Simulation summary

HSE gives Ga3InAs2Sb2 in #38 (under an applied pressure of 8 GPa) a volume of 25 Å³/atom.

r²SCAN predicts that SrKAs in #216 has a volume of 36 Å³/atom.

r²SCAN+rVV10 gives AlCuRh2 in #123 a volume of 13 Å³/atom.

r²SCAN gives SnCu2 in #129 a volume of 16 Å³/atom.

DFT-LDA predicts that Ga2In3PAs4 in #44 has a volume of 25 Å³/atom.

GGA-PBEsol gives Pb2MgS2Se in #139 (under an applied pressure of 8 GPa) a volume of 22 Å³/atom.

rev-vdW-DF2 predicts that CuKI2 in #122 (remark: doubtful: it relaxed to a cell whose proportions differ from the given one's by over 8%) has a volume of 35 Å³/atom.

r²SCAN+D3(BJ) gives Zr3Se2SH3Cl3 in Cm a volume of 18 Å³/atom.

HSE predicts that Ru2ZrHfAs2 in #115 has a volume of 18 Å³/atom.

r²SCAN+D3(BJ) gives Pt2SnS6 in #12 a volume of 21 Å³/atom.

PET-OMat-S (machine-learned potential) predicts that Ru2Ni in I4/mmm has a volume of 13 Å³/atom.

GGA-PBEsol predicts that L10 MnIr (under uniaxial strain of +2.25% in the [001] direction) has a volume of 13 Å³/atom. In experiments on unstrained MnIr (P4/mmm), the volume is 13.53 Å³/atom (diffraction).